YbBO3 [R-3c] was studied in the Hubbard-I limit (on PBEsol, with multiplets scaled to measurement), where its charge-transfer energy from the filled bands to the 4f shell equals 4.0 eV and its valence of the lanthanide in the Hubbard-I limit equals 3.

NaEuO2 [#141] was studied in the Hubbard-I limit (on PBEsol, with multiplets scaled to measurement), where its charge-transfer energy from the filled bands to the 4f shell equals 3.18 eV and its valence of the lanthanide in the Hubbard-I limit equals 3.

Within the Hubbard-I limit (on PBEsol, with multiplets scaled to measurement), EuBiO4 [#70] is found to have a charge-transfer energy from the filled bands to the 4f shell of 3.4 eV and a valence of the lanthanide in the Hubbard-I limit of 3.

Eu2O2Te [#139] was studied in the Hubbard-I limit (on PBEsol, with multiplets scaled to measurement), where its charge-transfer energy from the filled bands to the 4f shell equals 2.4 eV and its valence of the lanthanide in the Hubbard-I limit equals 3.

EuGeSbO6 [P312] was studied in the Hubbard-I limit (on PBEsol, with multiplets scaled to measurement), where its charge-transfer energy from the filled bands to the 4f shell equals 3.27 eV and its valence of the lanthanide in the Hubbard-I limit equals 3.

Sr2EuSbO6 [#148] was studied in the Hubbard-I limit (on PBEsol, with multiplets scaled to measurement), where its charge-transfer energy from the filled bands to the 4f shell equals 3.35 eV and its valence of the lanthanide in the Hubbard-I limit equals 3.

Within the Hubbard-I limit (on PBEsol, with multiplets scaled to measurement), RbEuO2 [#166] is found to have a charge-transfer energy from the filled bands to the 4f shell of 3.2 eV and a valence of the lanthanide in the Hubbard-I limit of 3.

EuOS [#64] was studied in the Hubbard-I limit (on PBEsol, with multiplets scaled to measurement), where its charge-transfer energy from the filled bands to the 4f shell equals 2.55 eV and its valence of the lanthanide in the Hubbard-I limit equals 3.

EuTiSbO6 [P312] was studied in the Hubbard-I limit (on PBEsol, with multiplets scaled to measurement), where its charge-transfer energy from the filled bands to the 4f shell equals 3.27 eV and its valence of the lanthanide in the Hubbard-I limit equals 3.